Simulation summary

Within PBEsol, CoMg [Pm-3m] is found to have a volume per atom of 13.4 A^3/atom. Experiment gives CoMg (Fd-3m) a volume of 15.57 Å³/atom (diffraction).